First-principles data

[PBE+D3] t-tellurium (remark: without LO-TO splitting): highest-frequency Γ mode without LO–TO splitting = 126 cm-1; vs measured: highest zone-centre phonon = 140 cm⁻¹ (trigonal, 300 K, Raman scattering)
[SevenNet-0 (machine-learned potential)] InAl5As6 (Pmm2) (remark: without LO-TO splitting): highest-frequency Γ mode without LO–TO splitting = 333 cm-1
[DFT-PBEsol] Ca4HfN4 (P-1), -2% biaxial strain in the (100) plane: CBM effective mass = 0.40 m_e
[DFT-PBEsol] ordered GaP0.5As0.5 (Pmn21, no. 31), uniaxially strained by +1.6% along [010]: strain-induced change in total energy = 1.958 meV atom⁻¹, σ (uniaxial, tension positive) = 1.926 GPa
[HSE06@PBE] MgSnZn2O4 (Cm): theoretical band-gap energy = 2.0 eV
[DFT-PBEsol] Bi2PbTe4, atomically thin sheet: lattice constant a = 4.393 Å, ⟨d_NN⟩ = 3.107 Å, height difference Δz between the highest and lowest atoms = 11.26 Å
[DFT (LDA)] KTiPCl (R3m) (remark: doubtful: it includes the strain energy of another functional's geometry): enthalpy of formation = -1.1 eV/atom
[rSCAN] ordered In0.75Ga0.25As0.25Sb0.75 (Amm2, no. 38): theoretical band-gap energy = 0.0 eV
[DFT-PBEsol] BiNbLi2O6 (R-3, no. 148): lattice constant a = 5.210 Å, c-axis length = 14.31 Å, ρ = 6.095 g cm⁻³, ⟨d_NN⟩ = 1.972 Å, min. Li–1NN distance = 1.955 Å, longest Li bond length in the first coordination shell = 1.955 Å
[SevenNet-0 (machine-learned potential)] Ca2F3Cl (R3m, no. 160): enthalpy of formation = -3.5 eV/atom
[GW (G0W0@PBE)] zinc-blende aluminium phosphide: theoretical band-gap energy = 2.3 eV; vs measured: band gap = 2.45 eV (300 K)
[PET-MAD-S 1.6 (machine-learned potential)] InAlLaN3 (P3m1, no. 156), using the YAlInN3 cell parameters: lowest zone-center optical phonon frequency (negative if imaginary) = 97.74 cm-1
[DFT-PBE] NbV2WSi8 (Pmmm): longest Si bond length in the first coordination shell = 2.761 Å
[DFT-PBEsol] ordered Ta0.5Nb0.5Co2 (F-43m, no. 216): D(E) averaged from about 0.2 eV below to about 0.2 eV above E_F = 1.539 states/eV per atom
[PBE+U] Fe3MgO2F6 (P21/c, no. 14): maximum site-projected spin moment = 4.290 Bohr magnetons
[DFT-PBE] diamond cubic tin (remark: doubtful): ρ = 5.398 g cm⁻³; vs measured: density = 5.81 g/cm³ (grey tin (cubic), 293 K, X-ray lattice constants)
[PET-OMat-S (machine-learned potential)] AlAg2Co (P3m1, no. 156): lowest zone-center optical phonon frequency (negative if imaginary) = 55.18 cm-1
[DFT-PBEsol] NiFeMn (I4mm, no. 107), (001) in-plane biaxial strain of +1.5%: lattice constant a = 2.468 Å, c-axis length = 10.18 Å, ρ = 9.075 g cm⁻³, ⟨d_NN⟩ = 2.383 Å, min. Ni–1NN distance = 2.468 Å, longest Ni bond length in the first coordination shell = 2.485 Å
[r²SCAN+D3(BJ)-ATM] zinc-blende boron phosphide (F-43m, no. 216), (001) in-plane biaxial strain of +2.25%: static dielectric constant = 9; vs measured: unstrained BP (F-43m): static permittivity = 11
[PBE+D3(BJ)] BiSbNb2Cl16 (C2), +1% uniaxial strain along [010]: cell volume per atom = 29 Å³ per atom
[DFT-PBE] InGa3P4 (R3m): lattice constant a = 3.972 Å, c-axis length = 39.05 Å, ρ = 4.183 g cm⁻³, ⟨d_NN⟩ = 2.401 Å
[SevenNet-l3i5 (machine-learned potential)] ordered CdS0.5Se0.5 (P3m1, no. 156), (0001) in-plane biaxial strain of +0.75% (remark: without LO-TO splitting): highest-frequency Γ mode without LO–TO splitting = 240 cm-1
[MACE-MPA-0 (machine-learned potential)] NiCo (P63/mmc, no. 194): cell volume per atom = 11 Å³ per atom
[DFT-r2SCAN] NbWCN (Pmm2), -4.5% biaxial strain in the (010) plane, other dimensions held: lowest zone-center optical phonon frequency (negative if imaginary) = 224.4 cm-1
[DFT-PBE] rutile zinc difluoride (remark: doubtful): birefringence Δn (n_e − n_o) = 0.035
[PW91] Al4Ga2PAs5 (Cm, no. 8): enthalpy of formation = -0.5 eV/atom
[CHGNet 0.3.0 (machine-learned potential)] AlTlH4 (I4/mcm, no. 140), (001) in-plane biaxial strain of +1.5%: cell volume per atom = 12 Å³ per atom
[MACE-MPA-0 (machine-learned potential)] gallium (Cmce, no. 64), uniaxially strained by -0.8% along [010]: strain-induced change in total energy = 0.188 meV atom⁻¹, σ (uniaxial, tension positive) = -0.355 GPa
[DFT-r2SCAN] PbIr3 (Pm-3m, no. 221): enthalpy of formation = 0.4 eV/atom
[DFT-PBEsol] SrTiO3 (R3m): static dielectric constant = 423; vs measured: SrTiO3 (cubic, Pm-3m): static permittivity = 300
[SevenNet-l3i5 (machine-learned potential)] ordered Sn0.625Si0.375 (P3m1, no. 156): second-order elastic constant C44 = 13.58 GPa, ν_H = 0.360, theoretical Vickers hardness (H_v, empirical model) = 2.413 GPa, longitudinal wave velocity of the polycrystalline aggregate = 3.917 km s⁻¹, polycrystalline transverse sound velocity = 1.833 km s⁻¹, elastic-constant Debye temperature T_D = 198.7 K
[LAK] MoHfS4 (Pm, no. 6) (remark: doubtful: it includes the strain energy of another functional's geometry): enthalpy of formation = -1.1 eV/atom